PBE0 gives BaCu2S2 (barium copper sulfide) (space group I4/mmm) (+1.5% uniaxial deformation along [110]) a theoretical energy band gap of 1.6 eV. As measured, unstrained BaCu2S2 (phase not stated) has a band gap of 2.3 eV.
LDA predicts that In3AlP2Sb2 (space group P3m1) (-1% biaxial strain in the (10-10) plane) has a theoretical energy band gap of 0.0 eV.
PBEsol gives Mg3Zn3S4Se2 (space group P3m1) a hole effective mass (harmonic mean over directions) of 0.434 m_0.
r2SCAN+D3(BJ) predicts that TiSn2NbS8 (titanium tin niobium sulfide) (space group P3m1) has an a-axis lattice constant of 3.532 Å, a c-axis length of 23.48 Å, a crystallographic density Dx of 4.154 g cm⁻³ and a mean distance to the closest neighbouring atom of 2.505 Å.
HSE06+D3(BJ) gives C8H8OS2 (space group P-1) ((001) biaxial strain, ε∥ = +1.5%, ε⊥ = 0) a theoretical min. direct gap of 2.878 eV, an energy difference ΔE with respect to the unstrained lattice of 0.295 meV/atom and an average in-plane stress (σxx + σyy)/2 (tensile > 0) of 0.299 GPa.
HSE06 predicts that caesium lead iodide (space group Cmcm) has an a-axis lattice constant of 4.790 Å, a b of 16.20 Å, a c-axis length of 12.30 Å, a crystallographic density Dx of 5.014 g cm⁻³ and a mean distance to the closest neighbouring atom of 3.370 Å.
PBEsol predicts that the Ti-Ir-Co compound Ti2IrCo (space group R-3m) has an elastic stiffness coefficient c33 of 331.1 GPa, an elastic stiffness coefficient c44 of 46.91 GPa, a largest on-site spin moment of 1.156 Bohr magnetons, a Poisson's ratio (Hill) of 0.382, a vL (polycrystal) of 5.233 km/s and a transverse elastic wave velocity in the polycrystal of 2.288 km/s.
mBEEF gives ZrPt3Ge2Si2 (space group Pm) a theoretical energy band gap of 0.0 eV.
PET-MAD-S 1.6 (machine-learned potential) predicts that the Cu-In-Bi compound Cu4In3Bi (space group C2/c) has a shear modulus (VRH average) of 17.97 GPa, an E_VRH of 50.07 GPa, a highest phonon frequency at q = 0 for the cell used in the calculation of 225.1 cm-1, a configurational energy (Pmm2 ordering taken as zero) of 2.995 meV/atom, a Poisson's ratio (Hill) of 0.393 and a vL (polycrystal) of 3.417 km/s.
HSE06 predicts that Hg7O3Cl2 (space group Pbcm) has a theoretical min. direct gap of 1.916 eV.
r2SCAN gives NiGeF4 (space group C2/c) (under 3 GPa pressure) a net magnetization of 0.3 Bohr magnetons per atom.
PBEsol predicts that CrTi2NbN4 (space group Cm) (spins parallel) has a net magnetization of 0.2 Bohr magnetons per atom.
HSE06 predicts that K2CdGeSe3S (space group P2) has a crystallographic density Dx of 3.999 g cm⁻³, a mean distance to the closest neighbouring atom of 2.624 Å, an a-axis lattice constant of 6.808 Å, a b of 8.060 Å, a c-axis length of 8.055 Å and a conventional-cell β of 90.13 deg.
HSE06 gives Ba2BiTaO6 (barium bismuth tantalum oxide) (space group R-3) a theoretical energy band gap of 3.6 eV. As measured, Ba2BiTaO6 (R-3) has a band gap of 3.2 eV (film, 40 nm, optical absorption).
Stillinger-Weber (force field) predicts that Cd5HgS4Se2 (space group P3m1) has an elastic stiffness coefficient c44 of 31.50 GPa, a Poisson's ratio (Hill) of 0.256, a vL (polycrystal) of 4.326 km/s, a transverse elastic wave velocity in the polycrystal of 2.478 km/s and a Debye characteristic temperature from elastic data of 277.4 K.
TM gives palladosilicide (dipalladium silicide) (+1.5% uniaxial deformation along [11-20]) a theoretical energy band gap of 0.0 eV. Experimentally, unstrained Pd2Si (P-62m) has a band gap of 0 eV (a metal, no gap).